| formula | space group | case | lab value | functional | remark | result |
|---|---|---|---|---|---|---|
| monoclinic Sr₂CdI₆ | C2/m, No. 12 | cell parameters taken from Sr₂MgI₆ | - | rVV10 | - | calculated bandgap 1.90 eV |
| tetragonal K₂BeO₂ | I4/mmm, No. 139 | - | - | G0W0+BSE | - | EB of the lowest-lying direct exciton 1.137 eV; refractive index n at 589 nm with electron-hole interaction 1.633 |
| rhombohedral BaCu₂Sn | R-3m, No. 166 | - | - | WC | - | formation energy from the elements -0.27 eV atom⁻¹ |
| triclinic CaCl₄ | P-1, No. 2 | cell parameters taken from SrCl₄ | - | DD-PBE0 | - | calculated bandgap 5.38 eV |
| rhombohedral AlGeSi₆ | R3, No. 146 | - | - | OFR2 | - | DOS within ~0.2 eV of EF 0.226 states/eV per atom |
| monoclinic Zr₄Fe₂Pd₂Bi₃Sb | C2, No. 5 | cell parameters taken from Zr₄Fe₂Ni₂Bi₃Sb | - | M05-2X | - | calculated bandgap 3.15 eV |
| inverse perovskite Ti₃InN | - | -2% (001) biaxial strain | - | r²SCAN | - | direction-averaged in-plane stress σip (positive for tension) -1.347 GPa |
| tetragonal RbMgSb | P4/nmm, No. 129 | - | - | r²SCAN | - | V/N 34.2 A^3/atom |
| W4CuAl3 | P3m1 | - | - | HISS+SOC | - | DOS within ~0.2 eV of EF 0.345 states/eV per atom |
| monoclinic ZrTi₂O₆ | Cm, No. 8 | - | - | r²SCAN | - | static dielectric constant 34.2 |
| orthorhombic In₂Al₂GaP₄As | Imm2, No. 44 | - | - | HSEsol | doubtful: it includes the strain energy of another functional's geometry | ΔE_mix vs. Imm2 In₂Al₃P₄As and Imm2 In₂Ga₃P₄As -2.469 meV/atom |
| Pb3CdTe4 | Pmmm | +2% biaxial strain in the (001) plane | - | HISS+SOC | - | ΔE vs. the undeformed cell 6.587 meV/atom; direction-averaged in-plane stress σip (positive for tension) 1.593 GPa |
| tetragonal ZrAuAl₂ | P4/mmm, No. 123 | - | - | optB88-vdW | - | V/N 17.8 A^3/atom |
| K3RbCdAs2 | R3m | - | - | GGA-PBEsol | - | bulk modulus B0 15 GPa |
| orthorhombic GeS | Pnma, No. 62 | under uniaxial strain of -1.6% in the [001] direction | GeS (Pnma): a = 10.481, b = 3.646, c = 4.299 Å (diffraction, on the paper's own axes); unstrained GeS (orthorhombic, Pnma): density 4.24 g/cm³ (single crystal, calculated from X-ray cell) | r2SCAN+rVV10 | - | lattice constant a 10.58 Å; unit-cell edge length b 3.629 Å; lattice constant c 4.350 Å; D_calc 4.162 g/cc; mean nearest-neighbour (NN) spacing 2.428 Å; distance from sulfur to the closest atom in its first coordination shell 2.428 Å |
| Ca2PtNiGe2 | P-4m2 | - | - | GGA-PBEsol | - | formation energy from the elements -0.67 eV atom⁻¹ |
| rhombohedral CaZrF₆ | R-3, No. 148 | cell parameters taken from CaTiF₆ | unstrained CaZrF6 (Fm-3m): highest zone-centre phonon 637 cm⁻¹ (powder, 295 K, micro-Raman) | GGA-PBEsol | without LO-TO splitting | ω_max(Γ) 622 cm⁻¹ |
| orthorhombic Ti₂NbIr | Ama2, No. 40 | - | - | r2SCAN+D3(BJ)-ATM | - | formation energy from the elements -0.60 eV atom⁻¹ |
| rhombohedral MgMnO₃ | R-3, No. 148 | - | - | GGA-PBEsol | not the ground state | V/N 9.6 A^3/atom |
| orthorhombic CdMg₂S₂Se | Imm2, No. 44 | - | - | GGA-PBEsol | - | Debye temperature from elastic constants 255.3 K |
| rhombohedral Ga₂Se₂Te | R3m, No. 160 | - | - | DFT-LDA | - | DOS within ~0.2 eV of EF 0.298 states/eV per atom |
| CsKPdH2 | R3m | - | - | GGA-PBEsol | - | lowest optical-branch frequency at the BZ center (negative for an imaginary mode) 57.61 cm⁻¹ |
| NbNO | I41md | - | NbNO (P21/c): volume 10.65 Å³/atom (diffraction) | rev-vdW-DF2 | - | V/N 13.5 A^3/atom |
| hexagonal In₃AlO₆ | P-6m2, No. 187 | uniaxial ε_[11-20] = +1.6%, ε⊥ = 0 | - | evGW0@r2SCAN | - | calculated bandgap 2.77 eV |